* Co2O3 (R-3c): SevenNet-l3i5 (machine-learned potential) G_VRH 54.60 GPa, VRH Young's modulus 157.2 GPa, elastic stiffness coefficient c11 545.9 GPa, elastic stiffness coefficient c12 464.5 GPa, elastic stiffness coefficient c13 390.5 GPa, elastic stiffness coefficient c33 442.4 GPa
* rhombohedral antimony triiodide (R-3): PBE+D3(BJ) V/N 40.4 Å^3/atom; vs experimental value: volume = 42.20 Å³/atom (diffraction)